formula  symmetry  system  experiment  functional  remark  result
GaInBSb3  Cm  -  -  optB88-vdW  -  DOS near EF (about ±0.4 eV) 0.111 states/eV per atom
Al4Cu3NiTi4  Pm  -  -  PET-OMat-S (machine-learned potential)  -  polycrystalline shear modulus in the Voigt-Reuss-Hill approximation 71.15 GPa; polycrystalline Young's modulus (Hill) 178.1 GPa; νH 0.252; longitudinal sound velocity vl (polycrystalline) 6.410 km s⁻¹; aggregate shear-wave velocity VS 3.692 km s⁻¹; ΘD (elastic) 500.0 K
ZrHfSe4  P-4m2  -  -  GGA-PBEsol  without LO-TO splitting  top zone-centre optical mode 231 cm^-1
ZrHf2S3Se3  -  ultrathin sheet  -  HSE  -  computed Eg 1.5 eV
Pd4LaCaGe4  C2/m  -  -  GGA-PBEsol  -  volume per atom 19 Å³/atom
VTiSiGe  Pmm2  -  -  SevenNet-l3i5 (machine-learned potential)  doubtful: it relaxed to a cell whose proportions differ from the given one's by over 8%  volume per atom 15 Å³/atom
NbOBrI  -  ultrathin sheet  -  PBE0@PBE  -  computed Eg (direct) 2.597 eV
NbWSe3Te  P3m1  -  -  LDA  -  DOS near EF (about ±0.2 eV) 0.702 states/eV per atom
SiGe  Pmma  +3.6% axial strain in the [001] direction  -  HSE  doubtful: it includes the strain energy of another functional's geometry  E_strain 18.58 meV/atom
In2SeS  -  sheet  -  GGA-PBEsol  -  lowest optical-branch frequency at the BZ center (negative for an imaginary mode) 36.87 cm^-1
CaH2O2  -  ultrathin sheet  -  r²SCAN  -  EA 0.8 eV
MoTiN2  P3m1  -  -  PET-OMat-S (machine-learned potential)  -  polycrystalline shear modulus in the Voigt-Reuss-Hill approximation 178.4 GPa; polycrystalline Young's modulus (Hill) 448.1 GPa; maximum zone-centre phonon frequency ω_max of the modelled cell 600.9 cm^-1; total energy with respect to the P63/mmc-ordered phase 2.432 meV/atom; νH 0.255; longitudinal sound velocity vl (polycrystalline) 8.706 km s⁻¹
SnGe6Si  Cm  biaxial ε∥ = +3%, (001) plane  -  GGA-PBEsol  -  a-axis lattice constant 15.55 Å; cell parameter along the b axis 4.184 Å; lattice parameter c 6.985 Å; density 4.871 g/cm^3; mean nearest-neighbour distance 2.483 Å; shortest bond length from Sn to its first coordination sphere 2.569 Å
MoWO6  -  ultrathin sheet, isotropic in-plane strain of +2.4%  -  GGA-PBEsol  doubtful  computed Eg 1.7 eV
Al3InN4  P3m1  -3.6% axial strain in the [0001] direction  -  GGA-PBEsol  -  volume per atom 11 Å³/atom
Sc2GeSb2S7  P-3m1  -  -  rev-vdW-DF2  -  me* 0.48 m₀
CaCdZnS3  P3m1  -  -  MACE-MPA-0 (machine-learned potential)  -  elastic tensor component C44 1.33 GPa; νH 0.428
Mg3Zn2CdS3Se3  P31m  -  -  r2SCAN+D4  -  lowest optical-branch frequency at the BZ center (negative for an imaginary mode) 64.64 cm^-1; ⟨ε∞⟩ 4.927; directionally averaged long-wavelength refractive index 2.220
B2 RuTi  -  external pressure of 7.5 GPa  -  r²SCAN  -  DOS near EF (about ±0.2 eV) 0.224 states/eV per atom; Fermi velocity averaged over the Fermi surface 7.732 10⁵ m/s
BiCuTe2  R3m  external pressure of 3 GPa  -  LAK  -  DOS near EF (about ±0.2 eV) 0.294 states/eV per atom; Fermi velocity averaged over the Fermi surface 4.278 10⁵ m/s
TiZrHf2O8  Pmm2  external pressure of 3 GPa  -  GGA-PBEsol  -  computed Eg 2.7 eV
InAuRbCsCl6  F-43m  -  -  PET-MAD-S 1.6 (machine-learned potential)  -  volume per atom 29 Å³/atom
InScY2N4  R3m  biaxial ε∥ = -4.5%, (0001) plane  -  GGA-PBE  -  volume per atom 13 Å³/atom
HfPbO3  P4mm  -  HfPbO3 (perovskite, Pbam): band gap 3.4 eV (optical measurement)  HSEsol  -  computed Eg 3.2 eV